Simulation summary

MnBaSb2 (I4/mmm), at 2 GPa by r2SCAN -> volumetric strain -4.518 %
Ga6AsN5 (P31m), +1.2% biaxial strain in the (0001) plane by GFN1-xTB (tight binding) -> mean atomic volume 14.6 A^3/atom
TiSi3O8 (P-4) by PBE -> calculated minimum direct band gap 4.441 eV
Y2PTe2O (P-3m1) by MACE-MPA-0 (machine-learned potential) -> E_f -1.09 eV per atom
CoBaSO (Cmcm), +1% biaxial strain in the (100) plane by PBE -> longest center-to-vertex distance in the Ba coordination polyhedron 3.312 Å, out-of-plane strain normal to (100) -0.657 %
SnSc2PdO6 (P-6m2) by PBEsol -> mean atomic volume 12.4 A^3/atom
V3PtZn8 (P4/mmm) by PBEsol (remark: not the ground state) -> magnetic moment 0.03 μB/atom
rubidium hydrogen sulfate (P2_1/c) by PBEsol (remark: without LO-TO splitting) -> highest-frequency Γ mode without LO–TO splitting 2366 cm^-1
Zn3P2O8 (C2/c), +1.2% uniaxial strain along [001] by MACE-MPA-0 (machine-learned potential) -> mean atomic volume 13.9 A^3/atom; vs measured: unstrained Zn3P2O8 (C2/c): volume 12.80 Å³/atom (diffraction)
Zr2V3C2N3 (I4mm) by PBE -> mean atomic volume 10.5 A^3/atom
Sn4C3Ge (P3m1), -3.6% biaxial strain in the (11-20) plane by LDA -> calculated Eg 0.00 eV
ScCu2GaO4 (P-3m1) by GW (G₀W₀@PBE) -> calculated Eg 2.20 eV
GeHfO4 (Cmmm) by PBEsol -> hole effective mass (harmonic mean over directions) 1.673 m_e
CSi3 (Pmn2_1) by LDA (remark: doubtful) -> D(E) averaged from about 0.2 eV below to about 0.2 eV above EF 0.123 states/eV per atom
PtSnS4, two-dimensional crystal by WC -> calculated Eg 1.19 eV
CaPbTi2O6 (P4/mmm) by PBE -> E_f -2.70 eV per atom
Li2Ti (P6_3/mmc) by SevenNet-0 (machine-learned potential) -> stiffness matrix element C44 16.30 GPa, VRH Poisson's ratio 0.395, longitudinal wave speed cL in a polycrystal 6.474 km/s, polycrystalline transverse sound velocity 2.697 km/s, ΘD (elastic) 360.6 K
MoZrH (Amm2) by PET-OMat-S (machine-learned potential) -> frequency of the lowest Γ-point optical mode (negative values denote imaginary frequencies) 158.5 cm^-1
KCaCO3F (P-6m2), +1% biaxial strain in the (0001) plane by vdW-DF-cx -> me* 0.60 m_e
WNbCsO6 (Imma) by HSE06@PBE -> calculated Eg 4.50 eV; vs measured: WNbCsO6 (alloy, Fd-3m): band gap 3.5 eV (diffuse reflectance)
AgInSi2O6 (I-42m) by PBE -> E_f -1.65 eV per atom
HfSeTe (Cm), Cm order with 54% unlike pairs by PET-MAD-S 1.6 (machine-learned potential) (remark: doubtful: it includes the strain energy of another functional's geometry) -> energy relative to the ordered P3m1 structure 3.602 meV per atom
ordered Sn0.5Ge0.5SSe (P3m1) by rVV10 -> stiffness matrix element C44 8.40 GPa, VRH Poisson's ratio 0.307
ordered Ba0.25Sr0.25Ca0.5TiO3 (I4/mmm), +2% biaxial strain in the (001) plane by r2SCAN -> calculated minimum direct band gap 2.228 eV
NbRb3O8 (I-42m) by MACE-MPA-0 (machine-learned potential) -> mean atomic volume 17.7 A^3/atom
GeSi2O6 (C2), +1% biaxial strain in the (001) plane, other dimensions held by HSE06@PBE -> calculated minimum direct band gap 6.647 eV
TiTa3C4 (Pm-3m) by PBEsol -> incompressibility 329 GPa
CdFe2Tb3 (Fd-3m) by PBE -> lattice parameter a 12.93 Å
CSi5 (P3m1) by PBEsol -> stiffness matrix element C33 264.7 GPa, stiffness matrix element C44 55.18 GPa, VRH Poisson's ratio 0.267, estimated Vickers hardness (empirical correlation) 8.415 GPa, longitudinal wave speed cL in a polycrystal 8.304 km/s, polycrystalline transverse sound velocity 4.679 km/s
In2Ga2P3Bi (Cm) by PBEsol -> E_f -0.13 eV per atom
Al6PAs5 (P3m1) by PBE -> hole effective mass (harmonic mean over directions) 0.268 m_e
Zn2SeTe (P3m1) by HSE06@PBE -> calculated minimum direct band gap 1.216 eV; vs measured: ZnSe0.5Te0.5 (alloy, F-43m): band gap 2.3 eV